## Ca2ScO3F [#129]
SevenNet-l3i5 (machine-learned potential) results
V/N: 14.2 Å^3/atom

## Nb4ReMo [#65], at p = 3 GPa
GGA-PBEsol results
V/N: 16.3 Å^3/atom

## barium sulphide (BaS) [#221], at p = 1.5 GPa
GGA-PBEsol results
V/N: 26.3 Å^3/atom
experiment: BaS (Fm-3m) at ambient pressure: volume 32.58 Å³/atom (diffraction)

## IrPtNi2Si5 [#44]
r²SCAN results
V/N: 14.1 Å^3/atom

## Ta2RhNi8 [#12]
r²SCAN results
V/N: 11.9 Å^3/atom

## CdBe3Se2Te2 [#160]
MACE-MPA-0 (machine-learned potential) results
V/N: 23.2 Å^3/atom

## TaMoSi2C4 [#156], P3m1 configuration, 10% heteroatomic pairs
PET-MAD-S 1.6 (machine-learned potential) results
V/N: 11.9 Å^3/atom

## HfTaZr [#74]
GGA-PBEsol results
V/N: 20.7 Å^3/atom

## Hf4MnFe3 [#123], at p = 8 GPa
GGA-PBEsol results
V/N: 14.3 Å^3/atom

## Cs2PdF3Br [#38]
GGA-PBEsol results
V/N: 25.6 Å^3/atom

## Cd6S5Te [R3], at 1.5 GPa
HSE06 results
V/N: 26.3 Å^3/atom

## CaMg5Ga2 [#71]
PET-OMAD-S (machine-learned potential) results
V/N: 22.7 Å^3/atom

## Ta4ZrTe10 [#160]
rVV10 results
V/N: 28.8 Å^3/atom

## In3VO7 [#160], +2% (0001) biaxial strain
PET-MAD-S 1.6+D3(BJ) (machine-learned potential) results
V/N: 14.9 Å^3/atom

## RbKCu2C4 [#115], at p = 4 GPa
PET-OMAD-S (machine-learned potential) results
V/N: 19.0 Å^3/atom

## PdNi3 [#44], magnetic ordering: ferromagnetic
GGA-PBEsol results
V/N: 11.6 Å^3/atom